{"compound": "TaVO5", "space_group": "No. 62", "method": "r2SCAN", "shear modulus of elasticity [GPa]": 48, "modulus of elasticity [GPa]": 127}
{"compound": "L21 Rh2CuSn", "method": "PBEsol", "mass per unit volume [g/cc]": 11.21, "density of states at the Fermi level [per eV per atom]": 0.40}
{"compound": "LaIrSi2", "space_group": "Cmcm", "system": "(110) surface", "method": "r2SCAN", "WF [eV]": 2.96}
{"compound": "Rb2CaHf11N16", "space_group": "P2/m", "method": "r2SCAN", "volume [Å3/atom]": 13.9}
{"compound": "RaNiSi", "space_group": "No. 64", "method": "r2SCAN", "mass per unit volume [g/cc]": 6.75, "formation energy with respect to competing phases [meV per atom]": 25, "cohesive energy of the solid [eV per atom]": 4.01, "density of states at the Fermi level [per eV per atom]": 0.72}
{"compound": "LaYNi3", "space_group": "R-3m", "method": "PBE", "volume [Å3/atom]": 21.0}
{"compound": "MoS2 with 10% WS2, doped with 10^20.6 cm⁻³ Ta, grown at 800 °C with anion share 1 and 10^−2 bar of hydrogen, annealed at 500 °C", "method": "VASP (PBEsol with hybrid band edges)", "remark": "hydrogen from H2 or its compound with the anion, whichever gives it the lower chemical potential", "log10 of the hole concentration in cm⁻³": 20.60, "common logarithm of the solubility per cubic centimeter": 20.22, "thermodynamic supersaturation [eV]": 0.422}
{"compound": "KCaP", "space_group": "No. 129", "method": "r2SCAN+rVV10", "mass per unit volume [g/cc]": 1.98, "formation energy with respect to competing phases [meV per atom]": -68, "cohesive energy of the solid [eV per atom]": 3.20}
{"compound": "B2S2O9", "space_group": "No. 5", "method": "r2SCAN+rVV10", "position of the hole polaron level relative to the valence band edge [eV]": 2.94, "self-trapped hole (STH) binding energy [eV]": 1.16}
{"compound": "stishovite (SiO2)", "method": "DD-r2SCANH", "calculated band-gap energy [eV]": 9.67, "experiment": "optical gap 8.75 eV (single crystal, 290 K, optical absorption threshold)"}
{"compound": "Ba–P in 20 nm of Ga26In10N36", "method": "VASP (PBE+U)", "energy level above the valence-band maximum (VBM) [eV]": 1.406, "capture barrier for electrons [eV]": 0.0899}
{"compound": "γ2′-AuCd", "method": "PBE", "mass per unit volume [g/cc]": 13.23, "formation energy with respect to competing phases [meV per atom]": -1, "cohesive energy of the solid [eV per atom]": 2.08, "density of states at the Fermi level [per eV per atom]": 0.27, "experiment": "AuCd (trigonal, P31m): density 14.02 g/cm³ (298 K, X-ray density, X-ray diffraction)"}
{"compound": "LuFeCoGe2", "space_group": "No. 119", "method": "r2SCAN", "mass per unit volume [g/cc]": 9.10, "cohesive energy of the solid [eV per atom]": 4.71, "density of states at the Fermi level [per eV per atom]": 0.387}
{"compound": "Ba2Pd3Tl(0001)", "space_group": "No. 166", "method": "r2SCAN", "surface energy σ [J m⁻²]": 0.55}
{"compound": "ZrN-gated HfO2/SiO2 stack (t_HfO2 = 1.8 nm, t_SiO2 = 0.7 nm, Al ×1 and Y ×1 in cap plane, V_O ×3 in O plane, vacancy ×4 in contact plane)", "method": "drift-diffusion with the PBEsol/HSE06 barrier", "gate-source threshold voltage [V]": 0.449}
{"compound": "Ba2SbH", "space_group": "P4/nmm", "method": "HSE06", "calculated band-gap energy [eV]": 1.19}